DFT (PBE) gives LuCr4Si8 in I4/mmm a volume of 13.2 Å³/atom.
Experiment gives unstrained CuCl (P63mc) a volume of 21.25 Å³/atom (diffraction). GFN1-xTB (tight binding) gives wurtzite CuCl ((0001) in-plane biaxial strain of +0.5%) a volume of 21.0 Å³/atom.
DFT (PBEsol) gives orthorhombic ZrTa$_3$Si$_2$ in Pmc2$_1$, #26 ((001) in-plane biaxial strain of -1.5%) a volume of 16.3 Å³/atom.
DFT (PBEsol) predicts that trigonal GaAl$_2$PAs$_2$ in P3m1, #156 (+0.5% uniaxial strain parallel to [0001]) has a volume of 22.1 Å³/atom.
PET-OMat-S (machine-learned potential) gives monoclinic MgCuW$_2$O$_8$ in P2, #3 a volume of 11.4 Å³/atom.
DFT (PBEsol) gives monoclinic PtNi$_3$GeSi$_3$ in Pm, #6 ((001) in-plane biaxial strain of +1.5%) a volume of 13.1 Å³/atom.
DFT (PBEsol) gives W2F5 in P4/mmm a volume of 17.6 Å³/atom.
In experiments on unstrained LiGaGe (P63mc), the volume is 17.07 Å³/atom (diffraction). AM05 predicts that LiGaGe in P63mc (-2% biaxial strain in the (0001) plane) has a volume of 16.6 Å³/atom.
DFT (PBEsol) gives SrHfP2 in R-3m (at 1.5 GPa) a volume of 21.5 Å³/atom.
In experiments on unstrained ZnGeN2 (Pna21), the volume is 11.40 Å³/atom (diffraction). revPBE+D3(BJ) gives trigonal ZnGeN$_2$ in P3m1, #156 ((10$\bar{1}$0) in-plane biaxial strain of +0.8%) a volume of 11.8 Å³/atom.
SevenNet-l3i5+D3(BJ) (machine-learned potential) gives tetragonal Na$_2$La$_2$SbCl$_5$ in I4/mmm, #139 (under 6 GPa pressure) a volume of 28.1 Å³/atom.
rev-vdW-DF2 gives hexagonal SnMoS$_4$ in P$\bar{6}$m2, #187 a volume of 20.0 Å³/atom.
PET-OMat-S (machine-learned potential) gives D023 HfAl$_3$ in I4/mmm, #139 a volume of 17.2 Å³/atom.
PBE+D3(BJ) gives hexagonal NbWO$_4$ in P$\bar{6}$m2, #187 a volume of 11.9 Å³/atom.
Experimentally, La (Fm-3m) has a volume of 37.13 Å³/atom (diffraction). DFT (PBEsol) gives hcp La a volume of 34.5 Å³/atom.
SevenNet-0 (machine-learned potential) gives YSc7N8 in Cmmm a volume of 11.9 Å³/atom.
In experiments on BeCl2 (Ibam), the volume is 22.58 Å³/atom (diffraction). PET-OMAD-S+D3(BJ) (machine-learned potential) predicts that alpha-BeCl2 in Ibam has a volume of 20.7 Å³/atom.
DFT (PBEsol) gives orthorhombic MoNbS$_4$ in Cmmm, #65 a volume of 18.8 Å³/atom.
PBE+D3(BJ) predicts that monoclinic ordered In$_{0.5}$Al$_{0.5}$Se in Cm, #8 (+1% uniaxial strain parallel to [100]) has a volume of 23.7 Å³/atom.
When unstrained Ti3C2Si (P63/mmc) is measured, the volume is 11.89 Å³/atom (diffraction). DFT (r2SCAN) predicts that α-Ti$_3$C$_2$Si (-0.5% uniaxial strain parallel to [1$\bar{1}$00]) has a volume of 12.0 Å³/atom.
DFT (PBEsol) gives hexagonal ordered K$_{0.5}$Li$_{0.5}$Te in P6$_3$/mmc, #194 (under 6 GPa pressure) a volume of 27.3 Å³/atom.
Experimentally, unstrained BN (P63/mmc) has a volume of 9.04 Å³/atom (diffraction). DFT (LDA) gives h-BN in P63/mmc (-0.5% biaxial strain in the (0001) plane) a volume of 8.6 Å³/atom.
DFT (LDA) gives monoclinic Pb$_2$ZrGeN$_4$ in Cm, #8 ((100) in-plane biaxial strain of -1%) a volume of 15.5 Å³/atom.
Measurements on CsPbI3 (Pnma) find a volume of 47.46 Å³/atom (295 K, diffraction). DFT (PBEsol) predicts that CsPbI3 in Pm-3m has a volume of 48.6 Å³/atom.